DFT results

Y$_2$AlN$_3$ (space group No. 71) by r2SCAN => bulk modulus 181 GPa
MgSiAs$_2$ (space group No. 33) by PET-MAD-S 1.6 (machine-learned potential) => bulk modulus 61 GPa
Sn$_2$GeSiO$_8$ (space group No. 47) by SevenNet-l3i5 (machine-learned potential) => bulk modulus 210 GPa
AlGa$_2$PAs$_2$ (space group No. 44) by GFN1-xTB (tight binding) => bulk modulus 59 GPa
La$_2$YAl$_3$O$_9$ (space group No. 164) by SevenNet-l3i5 (machine-learned potential) => bulk modulus 198 GPa
TaPd3 (space group Pm-3m) by PET-OMat-S (machine-learned potential) => bulk modulus 198 GPa
MgZnSn$_2$O$_6$ (space group No. 146) by MACE-MPA-0 (machine-learned potential) => bulk modulus 147 GPa
In$_3$PAs$_2$ (space group No. 119) by PBE => bulk modulus 53 GPa
Cu3Au-type Pt$_3$Ge by PBEsol => bulk modulus 240 GPa
CaY$_2$CrO$_6$ (space group No. 148) by MACE-MPA-0 (machine-learned potential) => bulk modulus 107 GPa
CoPt$_2$Ni$_3$ (space group No. 8) by EAM (force field) => bulk modulus 200 GPa
Al$_2$NP (space group No. 156) by PET-MAD-S 1.6 (machine-learned potential) => bulk modulus 123 GPa
rock-salt ZnO (space group Fm-3m) by LAK => bulk modulus 190 GPa [experiment: bulk modulus = 191 GPa (powder, 300 K, X-ray P-V-T Birch-Murnaghan fit)]
T2-Ta$_5$B$_2$Si by PET-OMat-S (machine-learned potential) => bulk modulus 244 GPa
ZrGeO$_4$ (space group No. 4) by SevenNet-0 (machine-learned potential) (remark: doubtful: it relaxed to a cell whose proportions differ from the given one's by over 8%) => bulk modulus 184 GPa [experiment: ZrGeO4 (I41/a): bulk modulus = 238 GPa (high-pressure angle-dispersive powder X-ray diffraction)]
InW$_3$ (space group No. 225) by PBEsol => bulk modulus 252 GPa
L12 NbRu$_3$ by CHGNet 0.3.0 (machine-learned potential) => bulk modulus 238 GPa
wurtzite BP by PBEsol => bulk modulus 170 GPa [experiment: BP (zinc blende, F-43m): bulk modulus = 173 GPa (elastic measurements)]
Ca$_3$ZnS$_4$ (space group No. 221) by SevenNet-0 (machine-learned potential) => bulk modulus 64 GPa
alpha-PbO2-type SnO2 (space group Pbcn) by PBE => bulk modulus 168 GPa [experiment: bulk modulus = 199 GPa (powder, X-ray diffraction in a diamond anvil cell)]
α-Ti3Au (space group Pm-3m) by r2SCAN => bulk modulus 144 GPa
Ge$_9$Si (space group No. 160) by GFN1-xTB (tight binding) => bulk modulus 69 GPa
Ag (space group Fm-3m) by PBE => bulk modulus 91 GPa [experiment: bulk modulus = 101 GPa (fcc, 298 K)]
In$_2$GaPAs$_2$ (space group No. 156) by PBE => bulk modulus 54 GPa